Mg5ZnTe6 [P-31m] by DFT (PBEsol) => volume 25.3 Å^3/atom
In6P3SbAs2 [C2/m] by HISS+SOC => volume 22.2 Å^3/atom
BaMgPd₂Al₂ [P-3m1, No. 164] by HISS+SOC => volume 22.3 Å^3/atom
ZnAlSbTe [R3m] by DFT (PBEsol) => volume 28.5 Å^3/atom
Nb₂Mo₃ [R-3m, No. 166], 2 GPa by DFT (PBEsol) => volume 16.0 Å^3/atom
RuCu [Pmma, No. 51] by DFT (r2SCAN) => volume 12.7 Å^3/atom
Hg₄SeTe₃ [Pm, No. 6] by DFT (PBEsol) => volume 33.1 Å^3/atom
CuAuCdGeS3Te [P1] by PET-OMat-S (machine-learned potential) => volume 23.8 Å^3/atom
Mg3ZnSn2O8 [R-3m] by SevenNet-l3i5 (machine-learned potential) => volume 11.7 Å^3/atom
L12 Pd₃Au by MACE-MPA-0 (machine-learned potential) => volume 16.1 Å^3/atom
CdHgBi₂As₂ [Pm, No. 6] by optPBE-vdW => volume 29.6 Å^3/atom
SnSb₂Te₄ [R-3m, No. 166], -2.4% biaxial strain parallel to (0001) by r²SCAN+rVV10 => volume 31.9 Å^3/atom [observed: unstrained SnSb2Te4 (R-3m): volume 31.94 Å³/atom (diffraction)]